Simulation summary

crystal; functional; average volume per atom [A^3/atom]; measured
rocksalt ScAs; SevenNet-l3i5 (machine-learned potential); 20.7; volume 20.39 Å³/atom (diffraction)